r2SCAN+rVV10 predicts that Ba5Au2O8 (space group I4/mmm) has a V/N of 17.3 Å³/atom.

PET-OMat-S (machine-learned potential) gives WV3Si3Ge (space group Pm) a V/N of 13.9 Å³/atom.

r2SCAN+rVV10 predicts that LaIr3Ge2 (space group P6/mmm) has a V/N of 17.6 Å³/atom.

SevenNet-0+D3(BJ) (machine-learned potential) gives Sr4SbAs3H4 (space group Cm) (remark: doubtful: it relaxed to a cell whose proportions differ from the given one's by over 8%) a V/N of 22.7 Å³/atom.

DFT-PBEsol gives ZrAuIn (space group F-43m) a V/N of 22.0 Å³/atom.

HISS gives Sn2Ge5Si (space group P3m1) (+3% strain applied along the [0001] axis) a V/N of 25.5 Å³/atom.

B3LYP predicts that CaZrRhAl (space group F-43m) has a V/N of 18.8 Å³/atom.

SG4 gives TiTaV2Ge2 (space group P4mm) a V/N of 14.8 Å³/atom.

BLYP predicts that Mg4AgCu (space group I422) has a V/N of 20.3 Å³/atom.

DFT-PBEsol predicts that InGaS2 (space group Pmn21) (remark: doubtful: it relaxed to a cell whose proportions differ from the given one's by over 8%) has a V/N of 21.2 Å³/atom.

B3LYP predicts that NaLa2AgTe4 (space group P2/m) has a V/N of 35.2 Å³/atom.

PET-OMat-S (machine-learned potential) gives Pt5Sn (space group P-1) a V/N of 16.4 Å³/atom.

SevenNet-l3i5 (machine-learned potential) gives In6P2AsSb3 (space group P3m1) a V/N of 31.9 Å³/atom.

rev-vdW-DF2 predicts that Rb2PdF5 (space group P4/mmm) ((100) biaxial strain, ε = +2.4%) has a V/N of 20.4 Å³/atom.

DFT-PBEsol predicts that Sr3GeO (space group Imma) has a V/N of 25.0 Å³/atom. Measurements on Sr3GeO (Pnma) find a volume of 25.73 Å³/atom (diffraction).

GAM predicts that CeAgGe (space group P63mc) (remark: doubtful: it relaxed to a cell whose proportions differ from the given one's by over 8%) has a V/N of 24.1 Å³/atom. When it is measured, the volume is 22.98 Å³/atom (diffraction).

DFT-PBEsol predicts that LuAuF6 (space group R-3) (remark: doubtful) has a V/N of 17.8 Å³/atom.

MACE-MPA-0 (machine-learned potential) predicts that WC-type NbN (space group P-6m2) has a V/N of 10.9 Å³/atom. In experiments on it, the volume is 10.44 Å³/atom (diffraction).

DFT-PBEsol predicts that La2ZnSi (space group Fm-3m) has a V/N of 24.5 Å³/atom.

PET-OMAD-S (machine-learned potential) gives Ba3Bi2 (space group P-3m1) a V/N of 45.1 Å³/atom.

DFT-r2SCAN gives Hf2RhZn (space group Fm-3m) (remark: doubtful) a V/N of 17.6 Å³/atom.

DFT-PBEsol predicts that Zr2TiMnAl3 (space group P6mm) has a V/N of 16.7 Å³/atom.

DFT-r2SCAN predicts that InGa4P5 (space group R3m) has a V/N of 21.3 Å³/atom.

PET-OMAD-S (machine-learned potential) predicts that SrCa2AgN (space group P4/mmm) has a V/N of 24.1 Å³/atom.

DFT-r2SCAN gives Ga3NAs2 (space group Pmm2) a V/N of 18.4 Å³/atom.

DFT-r2SCAN predicts that K2NaLiSSe (space group Pmm2) has a V/N of 25.3 Å³/atom.

PET-OMat-S (machine-learned potential) predicts that BaSrPdZn (space group R3m) has a V/N of 36.5 Å³/atom.

PBEsol+D3 predicts that MgCd5Se4Te2 (space group P3m1) has a V/N of 29.4 Å³/atom.

r2SCAN+D3(BJ)+SOC gives CdHgTe2 (space group P-4m2) (1/1 superlattice) a V/N of 34.5 Å³/atom.

SG4 predicts that β-PtO2 (-3% strain applied along the [001] axis) has a V/N of 10.5 Å³/atom.

optB88-vdW predicts that CuAuSn (space group I4/mmm) has a V/N of 19.1 Å³/atom.

DFT-HSE06 predicts that L21 HfPd2Sn ((001) biaxial strain, ε = -1.6%) has a V/N of 17.6 Å³/atom.